[HSE06] In3GaP3As (Amm2), +3% biaxial strain in the (001) plane, other dimensions held: average distance from each atom to its closest neighbor = 2.523 Å, minimum distance from Ga to its nearest neighbors = 2.448 Å, largest Ga–ligand distance in the first coordination shell = 2.556 Å
[r²SCAN] ZnCu3 (P4/mmm): volume per atom = 11.9 Å³/atom
[GFN1-xTB (tight binding)] TiSi3C4 (Amm2): arithmetic mean of the Voigt and Reuss shear moduli = 95.91 GPa, Young's modulus (Voigt–Reuss–Hill average) = 244.9 GPa, Poisson's ratio (Voigt–Reuss–Hill average) = 0.277, vL (polycrystal) = 9.700 km/s, polycrystalline transverse sound velocity = 5.387 km/s
[PBEsol] CuRuNb (P6_3/mmc): volume per atom = 14.0 Å³/atom
[PET-OMat-S (machine-learned potential)] Ta2NbIr (P4/mmm): volume per atom = 17.1 Å³/atom
[evGW0@r2SCAN] HgSnCs2Br6 (R-3), +1.2% equibiaxial strain in (0001): calculated lowest direct bandgap = 2.234 eV
[MACE-MPA-0 (machine-learned potential)] TlSbF4 (C2), +1% equibiaxial strain in (001): total energy per atom referenced to zero strain = 0.216 meV per atom, average in-plane stress (tensile positive) = 0.148 GPa
[DD-RSH-CAM] Al3PAsSb (Cm), under 1.5 GPa pressure: calculated band-gap energy = 1.44 eV
[MACE-MPA-0 (machine-learned potential)] Zn3HgSTe3 (P3m1): wavenumber of the lowest-lying optical phonon at the Brillouin zone centre (negative if imaginary) = 24.71 cm-1
[LDA] TiAs2O6Br2 (P-3) (remark: doubtful: it includes the strain energy of another functional's geometry): E_form = -1.64 eV per atom
[PBEsol] YRbSeTe (R3m): wavenumber of the lowest-lying optical phonon at the Brillouin zone centre (negative if imaginary) = 68.63 cm-1, ⟨ε∞⟩ = 6.391, static refractive index n(0) averaged over directions = 2.528, Δn (ne − no) = -0.418
[HSE06+BSE] trirutile magnesium tantalate: exciton binding energy (lowest direct state) = 0.448 eV, BSE refractive index at 589 nm = 2.320 [experiment: refractive index 2.18 (along c, direct focusing in a polarizing microscope)]
[MS-PBEl] Ta3Au (P4/mmm): DOS near EF (about ±0.2 eV) = 0.868 states/eV per atom, ⟨vF⟩ = 3.880 10⁵ m/s
[PBEsol] Zn3BeTe4 (P-43m), +1.5% equibiaxial strain in (001): calculated band-gap energy = 1.62 eV
[r²SCAN] Cr3N2 (R-3m): crystallographic density Dx = 6.219 g/cm^3, average distance from each atom to its closest neighbor = 2.010 Å, lattice parameter a = 2.859 Å, length of lattice vector c = 20.82 Å, mean radius of the first coordination shell around the chromium site = 2.033 Å
[PBEsol] As2Te5 (Fdd2) (remark: doubtful: the gap is so narrow that the bands may be inverted): effective mass of electrons = 0.30 m0
[PBEsol] SnSi3Ge4 (R3m) (remark: doubtful): lattice thermal conductivity κL along c at 300 K = 13.69 W/m-K
[r2SCAN+D3(BJ)] WMo2S5Te (P3m1): volume per atom = 18.9 Å³/atom
[r²SCAN] PdMn3C (Pm-3m) (remark: not the ground state): volume per atom = 13.1 Å³/atom
[rVV10] ZrSn2Se6 (R-3), (0001) in-plane biaxial strain of -3.6%, no out-of-plane cell relaxation: DOS near EF (about ±0.2 eV) = 0.265 states/eV per atom, total energy per atom referenced to zero strain = 25.36 meV per atom, average in-plane stress (tensile positive) = -4.573 GPa
[HSE06] CoIrNb (P6_3/mmc): E_form = -0.27 eV per atom
[GAM] Be2GeSiP4 (I-4): hole effective mass (harmonic mean over directions) = 0.308 m0
[optB88-vdW] BeMgCd2S2Se2 (Pm) (remark: doubtful: it includes the strain energy of another functional's geometry): mixing enthalpy with respect to Pmn21 CdBeSSe and Pmn21 CdMgSSe = 16.61 meV per atom
[SCAN0] Al4PAsSb2 (R3m): calculated lowest direct bandgap = 2.149 eV
[PBEsol] chalcopyrite AgAlSe2 (I-42d), -1% uniaxial strain along [001]: wavenumber of the lowest-lying optical phonon at the Brillouin zone centre (negative if imaginary) = 23.84 cm-1
[HSE06] MgNaP (P4/nmm): calculated lowest direct bandgap = 2.501 eV
[PET-OMat-S (machine-learned potential)] 3R-cuprous aluminate, uniaxial strain ∥ [0001]: +2%: average lattice thermal conductivity at 300 K = 46.05 W/m-K, 300 K lattice thermal conductivity (LTC) transverse to the c axis = 41.15 W/m-K, lattice thermal conductivity κL along c at 300 K = 55.85 W/m-K, average lattice thermal conductivity of the isotopically pure crystal at 300 K = 46.59 W/m-K [experiment: unstrained CuAlO2 (delafossite, R-3m): thermal conductivity 3.5 W/(m K) (298 K), thermal conductivity 3.5 W/(m K) (298 K, bulk material)]
[SCAN+rVV10] Pb2CdSnSe4 (R3m), +1.6% uniaxial strain along [0001]: total energy per atom referenced to zero strain = 0.990 meV per atom, uniaxial stress (+ tensile, − compressive) = 0.757 GPa
[rVV10] Al3Ga5TeSe7 (P3m1), (0001) in-plane biaxial strain of -2.25%, no out-of-plane cell relaxation: wavenumber of the lowest-lying optical phonon at the Brillouin zone centre (negative if imaginary) = 13.75 cm-1
[r2SCAN+D3(BJ)] boron trichloride (BCl3) (P6_3/m), under 3 GPa pressure: calculated lowest direct bandgap = 5.024 eV
[PBEsol] Cs3TaS2Se2 (Fmm2): E_form = -1.22 eV per atom
[PBEsol] In2Bi2S5O (P1): static εr = 39.1